First-principles data

compound, space group, system, theory, V/N [Å³ per atom], measured
TiVO4, No. 119, ε_biax = +1.5% in the (001) plane, r2SCAN, 11.2, -
w-indium(III) nitride, -, ε_biax = +1.5% in the (0001) plane, PBEsol, 15.8, unstrained InN (P63mc): volume = 15.39 Å³/atom (diffraction)